Crystal	Space group	Case	expt.	Functional	Remark	Result
chalcopyrite zinc tin phosphide	I-42d, #122	+1% biaxial strain parallel to (001)	unstrained ZnSnP2 (I-42d): band gap = 1.66 eV (298 K, direct)	GLLB-SC	-	calculated direct gap Eg,dir 1.506 eV
C5FeO5	C2/c	at 8 GPa	-	mTASK	-	electron effective mass 3.20 m0
Rh3NiAl6	Amm2, #38	pressure: 4 GPa	-	DFT-PBEsol	-	volume 13.1 Å3/atom
ordered Sr0.5Ca0.5Si2O5	P1, #1	-	-	DFT-HSE06	-	volume 10.4 Å3/atom
C6H6Al2F2O4	P-1, #2	-	-	r²SCAN+D4	without LO-TO splitting	ω_max(Γ) 3653 cm-1
LaCuP	P6_3/mmc, #194	in the unit cell of LaPdP	-	DFT-PBEsol	-	average DOS within approximately ±0.2 eV of the Fermi level 0.875 states/eV per atom; VRH shear modulus G 48.18 GPa; VRH-averaged elastic modulus E 120.2 GPa; elastic stiffness coefficient c11 148.6 GPa; elastic stiffness coefficient c12 31.50 GPa; elastic stiffness coefficient c13 61.69 GPa
RuO4	C2/c	+0.75% uniaxial strain along [100]	-	DFT (LDA)	-	calculated band gap Eg 2.36 eV
Sb3S4	R-3m, #166	-	-	rVV10	without LO-TO splitting	ω_max(Γ) 237 cm-1
C6Cl6	P21/c	-	-	rVV10	-	calculated direct gap Eg,dir 2.890 eV
CO2	Pa-3	at 4 GPa	CO2 (Pa-3) at ambient pressure: volume = 14.82 Å³/atom (150 K, diffraction)	SevenNet-l3i5+D3(BJ) (machine-learned potential)	-	volume 10.3 Å3/atom
RuCuZn2	P4_2/mmc, #131	-	-	MACE-MPA-0 (machine-learned potential)	-	VRH shear modulus G 44.12 GPa; VRH-averaged elastic modulus E 119.9 GPa; highest Γ-point phonon frequency of the simulation cell 232.8 cm-1; energy relative to the Fm-3m ordering -37.89 meV atom⁻¹; Poisson's ratio (Voigt–Reuss–Hill average) 0.359
SrPt2O6	P-31m, #162	-	-	PET-OMat-S (machine-learned potential)	without LO-TO splitting	ω_max(Γ) 614 cm-1
La2PtLi	Pmc21	-	-	DFT-r2SCAN	-	enthalpy of formation -0.61 eV per atom
InGaP2	R3m	-	InGaP2 (alloy, F-43m): band gap = 1.9 eV (295 K)	DFT-r2SCAN	-	calculated direct gap Eg,dir 1.171 eV
ordered GaI0.5Br0.5	C2/m, #12	-2.4% biaxial strain parallel to (001)	-	rev-vdW-DF2	-	volume 33.9 Å3/atom
ordered GaSb0.25As0.75	P6_3mc, #186	-	-	PBEsol+D3(BJ)	doubtful: it includes the strain energy of another functional's geometry	enthalpy of formation -0.18 eV per atom